compound, space group, system, theory, calculated largest spacing between adjacent energy levels near the Fermi level [eV], calculated energy gap between occupied and unoccupied states [eV], lab value
MgZn5O6, Cm, -, PBE0, 3.596, 3.596, -
zinc blende InAs, -, -, PBEsol0, 0.887, 0.887, "band gap 0.36 eV (sphalerite, at Γ)"
ordered Cs0.5Rb0.5Cl0.75Br0.25, Pmm2, biaxial ε_∥ = +0.8% on (100) ≡ {110}_tet, HSE06+D3(BJ), 5.789, 5.789, -
MgZn2O3, I-4m2, "neutral Mg on the Zn site (Mg_{Zn}), 30-atom supercell at -2.4% (001) epitaxial strain", HSE06@PBE, 3.413, 3.413, "MgZn2O3 (alloy, P63mc): band gap 3.99 eV (film, optical transmission)"
monoclinic CsH2PO4, P21/m, "neutral O vacancy (V_{O}) (site 1 of 3), 32-site supercell", GGA-PBEsol, 5.382, 5.382, -
SnSi4Ge5, Cm, "Al substituting for Si (site 3 of 4), 1 in 12", mBJ, 0.860, 0.000, -
ordered W0.5Mo0.5Se0.25S1.75, Cm, "neutral S vacancy (V_{S}) (site 4 of 7), 24-site supercell", PBE+D3(BJ), 0.543, 0.543, -
Se, P3121, -, PBE+D3(BJ), 0.454, 0.454, band gap 1.8 eV (0 K)